Calculated properties

| crystal | space group | system | functional | volume per atom [Å3/atom] | lab value |
|---|---|---|---|---|---|
| InTlO₂ | R3̄m | - | r2SCAN meta-GGA | 15.5 | - |
| GeSi7 | Pmm2 | - | PET-OMAD-S (machine-learned potential) | 20.3 | - |
| Zn₂BaCs₂Se₄ | C2/m | - | r2SCAN meta-GGA | 33.5 | - |
| Sn₃As₂Se₃S₃ | P1 | - | HSE06 hybrid DFT | 27.3 | - |
| Pt₃Si₂ | P3̄m1 | - | SCAN | 15.6 | - |
| Pb₃MgS₄ | C2/m | - | HSE06 hybrid DFT | 24.5 | - |
| CoMoNb₂ | P4/mmm | +2.4% [001] uniaxial strain | HSE06 hybrid DFT | 15.9 | - |
| rock-salt niobium(IV) carbide | - | - | BEEF-vdW | 11.3 | volume = 11.16 Å³/atom (diffraction) |
| ZnAuLa₂ | Pm | - | r2SCAN meta-GGA | 27.6 | - |
| LaY2LuO6 | P3m1 | -1.5% biaxial strain in the (0001) plane | DFT-LDA | 13.2 | - |
| In3AlP2N2 | Pmm2 | - | SOGGA | 18.3 | - |
| Al₂GaN₂As | Cm | - | PET-MAD-S 1.6 (machine-learned potential) | 13.8 | - |